RuCoSi4 (R-3m), at 8 GPa
functional: SevenNet-l3i5 (machine-learned potential)
remark: doubtful: it relaxed to a cell whose proportions differ from the given one's by over 8%
atomic volume: 13.2 Å³/atom

W3S5Te, two-dimensional (2D) nanosheet
functional: r2SCAN
remark: doubtful
EA: 3.26 eV

Zr2SSe3 (P3m1)
functional: PBE+D3(BJ)
bulk modulus B_0: 37 GPa

BiIn3O6 (R3), +1.2% biaxial strain in the (11-20) plane
functional: MACE-MPA-0 (machine-learned potential)
atomic volume: 14.3 Å³/atom

BaCaTi2O6 (Amm2), -1% biaxial strain in the (001) plane
functional: PBE
a: 7.764 Å
b lattice parameter: 5.577 Å
lattice parameter c: 5.749 Å
volumetric mass density: 4.924 g/cc
⟨d_NN⟩: 2.022 Å
minimum distance from Ba to its nearest neighbors: 2.779 Å

gallium aluminum phosphide (Ga2AlP3) (P3m1), +2.4% [1-100] uniaxial strain
functional: PET-OMat-S (machine-learned potential)
strain energy per atom: 4.582 meV atom⁻¹
axial stress under uniaxial loading (tensile positive): 2.951 GPa

MgMnOS (Cm)
functional: PBE
a: 6.075 Å
b lattice parameter: 3.248 Å
lattice parameter c: 6.210 Å
volumetric mass density: 3.777 g/cc
⟨d_NN⟩: 2.221 Å
β (conventional cell): 114.0 °

CuNi4GaSe8 (F-43m)
functional: MACE-MPA-0 (machine-learned potential)
lowest zone-centre optic mode frequency (negative when imaginary): 77.18 1/cm

Ga4N3P (P-43m), cell parameters taken from Al4N3P
functional: r²SCAN+D3(BJ)
calculated direct gap E_g,dir: 0.204 eV

NaBaNbBiO6 (F-43m), pressurized to 12 GPa
functional: PBEsol
atomic volume: 13.5 Å³/atom

zirconium aluminum carbide (Zr3Al3C5) (P63/mmc), +3% [0001] uniaxial strain, lateral dimensions fixed
functional: PBEsol
⟨d_NN⟩: 2.153 Å
minimum distance from Zr to its nearest neighbors: 2.307 Å
maximum distance from Zr to its first-shell neighbors: 2.493 Å

ordered In0.25Al0.5Ga0.25As0.75Sb0.25 (P1)
functional: SevenNet-l3i5 (machine-learned potential)
formation enthalpy: -0.31 eV/atom

umangite (Cu3Se2), biaxially strained by +2% in the (001) plane
functional: r2SCAN
strain perpendicular to the (001) plane: -2.398 %

Bi2RuVO6 (P4/mmm), at 8 GPa
functional: PBEsol
total magnetic moment per atom: 0.06 μB/atom

cesium potassium tin chloride (CsKSnCl6) (F-43m), -2.4% [001] uniaxial strain, lateral dimensions fixed
functional: rev-vdW-DF2
remark: doubtful
directional harmonic mean hole mass ⟨1/m_h*⟩⁻¹: 1.417 m₀

ZrNCl, two-dimensional (2D) nanosheet, biaxially strained in plane by -1.2%
functional: r2SCAN
ionisation energy: 6.65 eV

Ti3Co3Ge2Si (P-6)
functional: MACE-MPA-0 (machine-learned potential)
lowest zone-centre optic mode frequency (negative when imaginary): 83.87 1/cm

Al-Cu compound AlCu (P-6m2), -1% [1-100] uniaxial strain
functional: LDA
atomic volume: 12.6 Å³/atom
lab value: unstrained AlCu (C2/m): volume = 14.03 Å³/atom (diffraction)

scandium thallium selenide (ScTlSe2) (R-3m), -2.4% [0001] uniaxial strain
functional: PBE
lowest zone-centre optic mode frequency (negative when imaginary): 47.37 1/cm

hexagonal MnSb, ISPIN = 1
functional: RPBE
atomic volume: 18.0 Å³/atom
lab value: MnSb (P63/mmc): volume = 21.26 Å³/atom (diffraction)

ordered Sn0.25Si0.75O2 (Pmmm), biaxially strained by -2% in the (001) plane
functional: CHGNet 0.3.0 (machine-learned potential)
strain energy per atom: 16.66 meV atom⁻¹
average in-plane stress (tensile positive): -15.43 GPa

B4P2AsSb (Pmm2), +2% [001] uniaxial strain, lateral dimensions fixed
functional: PBEsol0
calculated direct gap E_g,dir: 2.208 eV

ordered YSc0.5Ga0.5N2 (R-3m), -1.5% [1-100] uniaxial strain
functional: r2SCAN
calculated direct gap E_g,dir: 1.772 eV

ordered BaZr0.5Hf0.5O3 (P4/mmm)
functional: WC
remark: doubtful: it includes the strain energy of another functional's geometry
formation enthalpy: -3.53 eV/atom

lanthanum gallium vanadium oxide (La3Ga5VO14) (P321)
functional: PBE+U
formation enthalpy: -2.87 eV/atom

barium mercury oxide (BaHgO2) (R-3m), +1.6% [1-100] uniaxial strain
functional: LDA
remark: doubtful
directional harmonic mean hole mass ⟨1/m_h*⟩⁻¹: 1.166 m₀

Co2NiSi6 (P-3m1), -1.2% biaxial strain in the (0001) plane
functional: PBEsol
a: 3.728 Å
lattice parameter c: 9.277 Å
volumetric mass density: 5.133 g/cc
⟨d_NN⟩: 2.278 Å
minimum distance from Ni to its nearest neighbors: 2.301 Å
maximum distance from Ni to its first-shell neighbors: 2.359 Å

NbTi3O8 (C2/m), -0.75% biaxial strain in the (001) plane
functional: PBE
maximum distance from Nb to its first-shell neighbors: 2.020 Å
strain perpendicular to the (001) plane: 0.908 %

La-Ag compound La2Ag17 (R-3m), cell parameters taken from La2Zn17
functional: r²SCAN+SOC
calculated band gap: 0.00 eV

ordered Zr0.5Hf0.5O2 (Pnc2)
functional: PBE+U+D3(BJ)-ATM
atomic volume: 12.4 Å³/atom

lithium aluminum hafnium oxide (LiAlHf2O6) (Pmm2)
functional: MACE-MPA-0 (machine-learned potential)
lowest zone-centre optic mode frequency (negative when imaginary): -261.3 1/cm

CSi2O6 (C2)
functional: vdW-DF-C09
lowest zone-centre optic mode frequency (negative when imaginary): 134.9 1/cm